Calculations on PbS (space group No. 225) (on the lattice of PbSe) with DFT (PBEsol) yield a Hill-averaged shear modulus G_H of 27.16 GPa, an aggregate Young's modulus Y (VRH) of 65.79 GPa, a stiffness matrix element C11 of 91.05 GPa, a stiffness matrix element C12 of 11.45 GPa, a stiffness matrix element C44 of 20.93 GPa and a ν_H of 0.211. In experiments on unstrained PbS (Fm-3m), the C44 is 25 GPa (single crystal). In experiments on unstrained PbS (cubic, Fm-3m), the C12 is 29.8 GPa. In experiments on unstrained PbS (galena, Fm-3m), the shear modulus is 31.9 GPa (298 K, isotropic average), the Young's modulus is 71.5 GPa and the Poisson's ratio is 0.28 (isotropic mean value for mineral). In experiments on unstrained PbS (rock salt, Fm-3m), the C11 is 127 GPa (300 K).
Calculations on ordered Ge0.25Si0.75O2 (space group No. 10) (+2% biaxial strain in the (010) plane, other dimensions held) with rigid-ion Morse (force field) yield a strain energy of 11.86 meV per atom and a direction-averaged in-plane stress σ_ip (positive for tension) of 10.28 GPa.
With DFT (r2SCAN), we obtain for ordered Ba0.5Sr0.5TiO3 (space group No. 8) (+1.5% biaxial strain in the (001) plane) a theoretical E_g^dir of 2.919 eV. When Ba0.5Sr0.5TiO3 (alloy, Pm-3m) is measured, the smallest direct gap is 3.96 eV (film, optical transmittance).
With vdW-DF-cx, we obtain for Li2FeNiO4 (space group I-4m2) (-1.6% biaxial strain in the (110) plane) a theoretical band gap E_g of 0.00 eV.
With PET-OMat-S (machine-learned potential), we obtain for YLaCo2Si2 (space group P4mm) (at 6 GPa) an average volume per atom of 17.3 A^3/atom.
With DFT (PBE), we obtain for PtCoNi6 (space group No. 123) a density of 10.87 g/cm3, a mean distance to the closest neighbouring atom of 2.493 Å, a unit cell dimension a of 3.600 Å, a lattice parameter c of 7.145 Å and an average Pt-site bond length (12 nearest neighbors) of 2.580 Å.
Calculations on Zr4Al2CN (space group P-3m1) with PET-OMat-S (machine-learned potential) yield an incompressibility of 123 GPa.
Calculations on a free-standing 2D crystal of VPS4 with SevenNet-0 (machine-learned potential) yield a formation enthalpy of -0.50 eV per atom.
With DFT (PBE), we obtain for PbCdTe2 (space group No. 156) an average electron effective mass of 0.31 mₑ.
Calculations on Ni3MgO4 (space group No. 223) with rigid-ion Morse (force field) (remark: without LO-TO splitting) yield a highest phonon wavenumber at q = 0 (without LO–TO splitting) of 768 cm⁻¹.
Calculations on CaPtO3 (space group No. 63) with DFT (PBEsol) yield an average volume per atom of 11.3 A^3/atom. When it is measured, the volume is 11.40 Å³/atom (diffraction).
Calculations on Cd2ZnS3 (space group No. 44) (at 6 GPa) with r²SCAN+D4 (remark: without LO-TO splitting) yield a highest phonon wavenumber at q = 0 (without LO–TO splitting) of 359 cm⁻¹.
With SevenNet-0 (machine-learned potential), we obtain for AlSb (space group No. 59) (+0.8% biaxial strain in the (100) plane) (remark: doubtful) an average volume per atom of 23.9 A^3/atom. Experiment gives unstrained AlSb (F-43m) a volume of 28.86 Å³/atom (diffraction).
Calculations on Zr3MoTi4Si8 (space group No. 25) with DFT (PBEsol) yield a density of states N(E) averaged over approximately E_F ± 0.4 eV of 0.603 states/eV per atom.
Calculations on ordered Hf0.25Zr0.75O2 (space group No. 21) (+0.75% biaxial strain in the (001) plane) with hybrid DFT (HSE06) yield a theoretical band gap E_g of 5.62 eV.
Calculations on Co3Pt (space group No. 221) with DFT (PBEsol) yield a unit cell dimension a of 3.604 Å, a density of 13.19 g/cm3, a mean distance to the closest neighbouring atom of 2.549 Å, a distance from platinum to the closest atom in its first coordination shell of 2.549 Å and a longest Pt bond length in the first coordination shell of 2.549 Å. Measurements on Co3Pt (Pm-3m) find a = 3.664 Å.